Simulation summary

PET-MAD-S 1.6 (machine-learned potential) predicts that the (111) surface of Ra2Si (radium silicide) (Fm-3m, #225) (film 9.3 angstroms in thickness) has a surface formation energy of 0.3 J m-2.
PBEsol gives a neutral yttrium vacancy in BaYZn2Ge2 (barium yttrium zinc germanide) (P63/mmc, #194) (36-atom supercell, elemental reference states) an energy of formation of 3.1 eV.
MACE-MPA-0 (machine-learned potential) gives AcCuOSe (P4/nmm, #129) a volume of 20 Å³ per atom.
PBEsol predicts that a neutral Li vacancy (4-fold site) in Cs2Li2TiO4 (P-1) (36-atom cell) has a total spin moment per cell of 1 μB and a highest spin moment of any atom of 0.142 μB.
HSE06 gives the Hf2CN (110) surface (P4/nmm, #129) (film 6.8 angstroms in thickness) a calculated electronic band gap of 0.0 eV.
PBEsol gives a (0001)-oriented slab of Fe-Co compound Fe2Co3 (≈8-Å-thick layer, film plane {111} in the underlying cubic frame) a DOS within ~0.2 eV of E_F of 0.879 states/eV per atom, a spin polarization near E_F of -68.30 % and a highest spin moment of any atom of 2.690 μB.
HSEsol gives In substituting for Y in YB4 (P4/mbm) (1 in 8) a DOS within ~0.4 eV of E_F of 0.105 states/eV per atom.
PBEsol gives the NbReS2Te2 (110) surface (Imm2, #44) (film 5.1 angstroms in thickness) a DOS within ~0.2 eV of E_F of 0.826 states/eV per atom.
PBEsol predicts that MnCo2Ge (manganese cobalt germanide) (Fm-3m, #225) has a DOS within ~0.4 eV of E_F of 0.401 states/eV per atom, a spin polarization near E_F of 62.67 % and a highest spin moment of any atom of 2.984 μB. Measurements on MnCo2Ge (Fm-3m) find an ordered moment of 3.6 μB (L21, for Mn).
HSE06 predicts that In2BiO5 (indium bismuth oxide) (C2/c, #15) (remark: doubtful: the cell's symmetry or starting geometry may have kept it from a lower structure) has a DOS within ~0.4 eV of E_F of 0.200 states/eV per atom.
r2SCAN gives half-Heusler ZrRhSb a v_L (polycrystal) of 5.359 km/s, a transverse sound velocity v_t of the polycrystalline aggregate of 2.871 km/s and a Θ_D (elastic) of 347.0 K.
PET-OMat-S (machine-learned potential) gives the Ta-Nb-Cr compound Ta3NbCr3 (P-6m2, #187) a transverse sound velocity v_t of the polycrystalline aggregate of 2.669 km/s and a Θ_D (elastic) of 356.7 K.
HSE06 predicts that chalcopyrite ZnSnAs2 has a calculated largest energy gap near the Fermi level of 0.695 eV and a calculated energy gap between occupied and unoccupied states of 0.695 eV. Measurements on it find a band gap of 0.59 eV (single crystal).
rVV10 predicts that Co substituting for S (site 3 of 8) in AsS2 (P21) (1 in 16) has a substitution energy of 1.5 eV.
HSE06 gives S substituting for N (next to 4 Cr, 1 Mo and 1 Ta) in TaMo2CrN2 (P4mm) (1 in 8) (remark: doubtful) a total spin moment per cell of 9.831 μB and a highest spin moment of any atom of 2.991 μB.
r2SCAN+rVV10 predicts that SrTeV2O8 (C2/m, #12) has a calculated electronic band gap of 1.6 eV.